C12H26Br2CaN6O8 (P-1): theory against experiment

Volume. Calculations give 9.71 Å³/atom with r2SCAN+rVV10. Experiment gives 10.20 Å³/atom (295 K, diffraction).